Computed values

## 6H-carborundum, started as P63mc (form 2)
r²SCAN+D3(BJ) results
calculated bandgap: 2.4 eV
expt.: band gap 3.0 eV (6H, UV-Vis-NIR transmission)

## MgZn5O6 (R3)
MACE-MPA-0+D3(BJ) (machine-learned potential) results
remark: without LO-TO splitting
highest phonon wavenumber at q = 0 (without LO–TO splitting): 525 1/cm